[DFT (PBEsol)] intermetallic CoCu3 (No. 129): lowest optical phonon at the zone centre (negative if imaginary) = 73.39 cm⁻¹
[CHGNet 0.3.0+D3(BJ) (machine-learned potential)] PbZrO3 (lead zirconium oxide) (No. 38), +1.5% uniaxial strain parallel to [001]: volume = 15.1 Å³ per atom; vs measured: unstrained PbZrO3 (Amm2): volume = 14.36 Å³/atom (diffraction)
[HSE06+D3] C2HgN2S2 (No. 12): volume = 20.7 Å³ per atom; vs measured: volume = 20.12 Å³/atom (diffraction)
[DFT (PBEsol)] barium titanium arsenide BaTiAs2 (No. 194): density of states within about 0.2 eV of the Fermi level = 0.289 states/eV per atom